DFT results

We ran HSE12s+SOC on RbCs2PF6 (Fm-3m, cubic) (at the lattice parameters of Cs2RbAsF6) and found that its theoretical min. direct gap is 5.254 eV. We ran PBEsol on NbTiC2 (P-6m2, hexagonal) and found that its bulk elastic modulus is 231 GPa. We ran r2SCAN on MgWO4 (P21/c) (remark: without LO-TO splitting) and found that its ω_max(Γ) is 1047 cm-1. When MgWO4 (P2/c) is measured, the highest zone-centre phonon is 917 cm⁻¹ (Raman spectroscopy). When ordered Ga0.625In0.375N (P3m1, trigonal) is calculated with PET-OMAD-S (machine-learned potential), the mean atomic volume is 12.9 Å3/atom. We ran SevenNet-0 (machine-learned potential) on SnSrS3 (R-3c, rhombohedral) and found that its lowest Γ-point phonon frequency excluding acoustic modes (imaginary reported as negative) is -71.82 cm-1. When Ga6AlAs7 (R3m) is calculated with r2SCAN+D4 (remark: doubtful: it includes the strain energy of another functional's geometry), the enthalpy of formation is -0.47 eV per atom. We ran PBEsol on Au5Pt (Cmmm, orthorhombic) ((100) biaxial strain, ε∥ = -3.6%, ε⊥ = 0) and found that its lowest Γ-point phonon frequency excluding acoustic modes (imaginary reported as negative) is 91.69 cm-1. We ran HSE06+D3(BJ) on PtSnTiS6 (R3, rhombohedral) (under biaxial strain of -2.4% in the (0001) plane) and found that its theoretical min. direct gap is 1.928 eV, its E_strained − E_unstrained is 11.87 meV atom⁻¹ and its avg. in-plane stress (+ = tension) is -4.113 GPa. We ran PBEsol0 on Zn3Cd3Se2Te4 (Cm, monoclinic) and found that its theoretical bandgap is 1.72 eV. We ran HSE06 on TiCrSi4C6 (Pmm2) and found that its magnetic moment per atom is 0.17 μB/atom. We ran HSE06 on InCu4La (F-43m, cubic) (under biaxial strain of +2% in the (001) plane) and found that its E_strained − E_unstrained is 4.784 meV atom⁻¹ and its avg. in-plane stress (+ = tension) is 2.164 GPa. When CaSiSeO6 (P312, trigonal) is calculated with G0W0+BSE, the binding energy of the first direct exciton is 1.758 eV, the energy of the first bright exciton is 4.994 eV and the n(589 nm) with excitonic effects is 1.824. We ran DD-r2SCANH+SOC on NbAg3S4 (I-43m, cubic) and found that its theoretical bandgap is 1.93 eV. We ran PBEsol on GaHg2AgTe4 (I-42m, tetragonal) and found that its enthalpy of formation is -0.18 eV per atom. We ran HSE06 on Al4PAs2Sb (R3m, rhombohedral) and found that its theoretical min. direct gap is 1.380 eV. When SnLa2MgO6 (R-3, rhombohedral) (+2.4% strain along the [0001] axis, no transverse cell relaxation) is calculated with r2SCAN, the theoretical min. direct gap is 5.018 eV.